According to DFT-HSE06, Cs1 Sc1 Te2 in P6_3/mmc has a theoretical E_gap of 1.65 eV.

At the DFT-HSE06 level, ScNaSSe in R3m (on the lattice of ScAgSSe) shows a theoretical E_gap of 2.74 eV.

At the SCAN level, H1 Li1 Rb2 Te1 in P4/mmm shows a theoretical Eg (direct) of 1.884 eV.

At the PET-MAD-S 1.6 (machine-learned potential) level, AlGa2B2P5 in R3m (at 1.5 GPa) shows a volume of 16.5 Å³/atom.

According to SevenNet-0 (machine-learned potential), Cu1 Ir1 Zr1 in Cmcm (pressurized to 20 GPa) (remark: without LO-TO splitting) has a highest phonon wavenumber at q = 0 (without LO–TO splitting) of 259 cm^-1.

According to DFT-r2SCAN, Mg5 S2 Te4 Zn1 in P3m1 ((0001) biaxial strain, ε = +2.4%) has a theoretical Eg (direct) of 2.276 eV.

According to optPBE-vdW, Cs1 In2 in Imma has a heat of formation of -0.17 eV/atom.

At the HSE06+D3(BJ) level, La3H2FCl6 in Cm shows a theoretical E_gap of 5.58 eV.

According to DSH, scheelite-type PbWO4 in I41/a (started as I41/a) has a theoretical Eg (direct) of 5.377 eV. Experimentally, it has an optical gap of 4.3 eV (exciton peak from polarized reflectivity).

At the r²SCAN+rVV10 level, Ge1 O6 Si1 Sn2 in R3 (remark: without LO-TO splitting) shows a highest phonon wavenumber at q = 0 (without LO–TO splitting) of 770 cm^-1.

At the DFT-HSE06 level, Br4 Cu2 Zn1 in P-42m (pressurized to 4.5 GPa) shows a lattice parameter along the a axis of 5.473 Å, a unit-cell edge length c of 5.382 Å, a volumetric mass density of 5.275 g/cm3, a ⟨dNN⟩ of 2.401 Å, a minimum first-shell distance around Br of 2.396 Å and a first-shell Br bond distance (max.) of 2.411 Å.

According to SCAN, As2 Ba1 Hf1 O8 in P-3 (remark: doubtful: it includes the strain energy of another functional's geometry) has a heat of formation of -2.46 eV/atom.